First-principles data

Q: What does MACE-MPA-0 (machine-learned potential) give for Ge2BiSb3Te8 (space group Cm) (-2.4% uniaxial strain along [100])?
A: The volume is 34 Å³ per atom.

Task: estimate the DFT (PBE) result for SnBi2Te4 (space group Fmmm).
Answer: volume 36 Å³ per atom

Q: What does r2SCAN+D3(BJ)-ATM give for tellurium-I (+2.4% biaxial strain in the (0001) plane)?
A: The volume is 36 Å³ per atom.
In experiments on unstrained Te (P3121), the volume is 34.00 Å³/atom (diffraction).

Task: estimate the rVV10 result for hexagonal ordered W$_{0.5}$Mo$_{0.5}$Te$_{2}$ (space group P$\bar{6}$m2, #187).
Answer: volume 27 Å³ per atom

Q: What does PET-OMat-S+D3(BJ) (machine-learned potential) give for monoclinic ZnCdMg$_{4}$As$_{4}$ (space group Pm, #6) (-1.5% biaxial strain in the (100) plane)?
A: The volume is 20 Å³ per atom.

Q: What does DFT (PBE) give for cubic RuAl$_{3}$Sc$_{4}$ (space group Im$\bar{3}$m, #229)?
A: The volume is 19 Å³ per atom.

Task: estimate the PBE+D3(BJ) result for monoclinic BiSbSeTe$_{2}$ (space group Cm, #8) (+3% biaxial strain in the (001) plane).
Answer: volume 32 Å³ per atom

Q: What does DFT (PBEsol) give for NbC2 (space group P6/mmm)?
A: The volume is 9 Å³ per atom.

Task: estimate the r2SCAN+D3(BJ) result for In4Se3S (space group P3m1).
Answer: volume 29 Å³ per atom

Q: What does DFT (PBEsol) give for trigonal Si$_{3}$CSn$_{2}$ (space group P3m1, #156) (at 8 GPa)?
A: The volume is 17 Å³ per atom.

Q: What does MACE-MPA-0 (machine-learned potential) give for tetragonal Pd$_{3}$Ni$_{5}$ (space group I4/mmm, #139) (+1% biaxial strain in the (001) plane)?
A: The volume is 13 Å³ per atom.

Task: estimate the PW91 result for wurtzite InP (space group P63mc).
Answer: volume 27 Å³ per atom
When InP (F-43m) is measured, the volume is 25.03 Å³/atom (diffraction).

Q: What does DFT (PBEsol) give for Si5GeN8 (space group Pm) (-2.4% biaxial strain in the (100) plane)?
A: The volume is 10 Å³ per atom.

Q: What does rev-vdW-DF2 give for hexagonal B$_{2}$NSb (space group P$\bar{6}$m2, #187)?
A: The volume is 16 Å³ per atom.

Q: What does DFT (PBEsol) give for tetragonal Ni$_{2}$FeMn (space group P4/mmm, #123) (-2% biaxial strain in the (001) plane)?
A: The volume is 11 Å³ per atom.

Task: estimate the SevenNet-l3i5 (machine-learned potential) result for BaYO3 (space group Imma).
Answer: volume 17 Å³ per atom

Task: estimate the DFT (PBEsol) result for rhombohedral GaAlNd$_{2}$O$_{6}$ (space group R$\bar{3}$, #148).
Answer: volume 11 Å³ per atom

Task: estimate the DFT (PBEsol) result for germanium-IV.
Answer: volume 21 Å³ per atom
As measured, Ge (Fd-3m) has a volume of 22.63 Å³/atom (diffraction).

Q: What does r2SCAN meta-GGA give for tetragonal ordered Hf$_{0.5}$Ti$_{0.5}$O$_{2}$ (space group I4$_{1}$md, #109) (at 15 GPa)?
A: The volume is 11 Å³ per atom.

Task: estimate the DFT (PBEsol) result for tetragonal calcium metatantalate (space group P4$_{2}$/mnm, #136).
Answer: volume 13 Å³ per atom
Experimentally, CaTa2O6 (Pnma) has a volume of 12.41 Å³/atom (diffraction).

Task: estimate the r2SCAN meta-GGA result for AlCu (space group Pm-3m) (at 8 GPa).
Answer: volume 12 Å³ per atom
Measurements on AlCu (C2/m) at ambient pressure find a volume of 14.03 Å³/atom (diffraction).

Task: estimate the DFT (PBEsol) result for wolframite nickel(II) tungstate.
Answer: volume 10 Å³ per atom
In the lab, it shows a volume of 10.65 Å³/atom (diffraction).

Task: estimate the PBE+D3(BJ) result for trigonal PbMgN$_{2}$ (space group P3m1, #156) (at 12 GPa).
Answer: volume 14 Å³ per atom

Q: What does SevenNet-l3i5 (machine-learned potential) give for orthorhombic NiCo$_{2}$VSi$_{2}$ (space group Pmn2$_{1}$, #31) (at 2 GPa)?
A: The volume is 12 Å³ per atom.

Q: What does SevenNet-l3i5+D3(BJ) (machine-learned potential) give for wurtzite zinc(II) oxide (-2.4% biaxial strain in the (0001) plane)?
A: The volume is 12 Å³ per atom.
Experimentally, unstrained ZnO (P63mc) has a volume of 11.90 Å³/atom (293 K, diffraction).

Task: estimate the PET-OMat-S (machine-learned potential) result for Y2PdInSn4 (space group P4/mmm) (+3% uniaxial strain along [110]).
Answer: volume 24 Å³ per atom

Task: estimate the PET-MAD-S 1.6 (machine-learned potential) result for rhombohedral Sn$_{2}$GePb (space group R3m, #160).
Answer: volume 34 Å³ per atom

Q: What does PET-OMAD-S+D3(BJ) (machine-learned potential) give for ordered InAl0.5Ga0.5O3 (space group R3)?
A: The volume is 11 Å³ per atom.

Q: What does DFT (PBE) give for orthorhombic MnCdTe$_{2}$ (space group Cmmm, #65) (-1% biaxial strain in the (100) plane)?
A: The volume is 26 Å³ per atom.

Task: estimate the DFT (PBEsol) result for rhombohedral Al$_{5}$Ni$_{2}$ (space group R$\bar{3}$m, #166) (-0.8% biaxial strain in the (0001) plane).
Answer: volume 14 Å³ per atom

Q: What does CHGNet 0.3.0+D3(BJ) (machine-learned potential) give for rhombohedral HfAl$_{2}$CaO$_{6}$ (space group R32, #155)?
A: The volume is 10 Å³ per atom.

Q: What does SevenNet-0 (machine-learned potential) give for rhombohedral NiRu (space group R$\bar{3}$m, #166)?
A: The volume is 13 Å³ per atom.